Computed values

We ran PBEsol+U+V (U and V by linear response) on Cu2V2O7 (Fdd2) (element: Cu) and found that its PBEsol+U+V band gap is 3.26 eV. Experiment gives it a band gap of 2.13 eV (powder, diffuse reflectance).
When YCr(BO3)2 (R-3) (element: Cr) is calculated with PBEsol+U+V (U and V by linear response), the PBEsol+U+V band gap is 4.14 eV.
When Fe3VO6 (Pc) (element: Fe) is calculated with PBEsol+U+V (U and V by linear response), the PBEsol+U+V band gap is 2.90 eV.
We ran PBEsol+U+V (U and V by linear response) on NiF3 (C2/c) (element: Ni) and found that its PBEsol+U+V band gap is 1.17 eV.
When Na2CrF4 (P2_1/c) (element: Cr) is calculated with PBEsol+U+V (U and V by linear response), the PBEsol+U+V band gap is 3.41 eV.
We ran PBEsol+U+V (U and V by linear response) on Cs2AgAuCl6 (P-1) (element: Au) and found that its PBEsol+U+V band gap is 1.14 eV.
When Cs2MnO3 (C2) (element: Mn) is calculated with PBEsol+U+V (U and V by linear response), the PBEsol+U+V band gap is 1.62 eV.
We ran PBEsol+U+V (U and V by linear response) on MnB2O4 (C2/c) and found that its PBEsol+U+V band gap is 4.99 eV.
We ran PBEsol+U+V (U and V by linear response) on LiFeO2 (P4_12_12) (element: Fe) and found that its PBEsol+U+V band gap is 3.84 eV.
We ran PBEsol+U+V (U and V by linear response) on CaMnSi2O6 (C2) (element: Mn) and found that its PBEsol+U+V band gap is 3.78 eV.
When mixed-valence perovskite CsAuCl3 (element: Au) is calculated with PBEsol+U+V (U and V by linear response), the PBEsol+U+V band gap is 0.23 eV.
When NiReF6 (I4/m) (element: Ni) is calculated with PBEsol+U+V (U and V by linear response), the PBEsol+U+V band gap is 3.55 eV.
When Pb2CrWO6 (I4mm) (element: W) is calculated with PBEsol+U+V (U and V by linear response), the PBEsol+U+V band gap is 0.61 eV.
When K2NiMnCl6 (P2_1/c) (element: Ni) is calculated with PBEsol+U+V (U and V by linear response), the PBEsol+U+V band gap is 2.92 eV.
When BaCoF4 (I-42m) is calculated with PBEsol+U+V (U and V by linear response), the PBEsol+U+V band gap is 5.04 eV.
When FeF4 (P21/c) (element: Fe) is calculated with PBEsol+U+V (U and V by linear response), the PBEsol+U+V band gap is 2.16 eV.
We ran PBEsol+U+V (U and V by linear response) on Ac2CuTcO6 (P21/c) (element: Tc) and found that its PBEsol+U+V band gap is 2.47 eV.
When VO(AsO4) (P4/n) (element: V) is calculated with PBEsol+U+V (U and V by linear response), the PBEsol+U+V band gap is 3.21 eV.
We ran PBEsol+U+V (U and V by linear response) on CoMnIn2O6 (P2_1/c) (element: Mn) and found that its PBEsol+U+V band gap is 1.54 eV.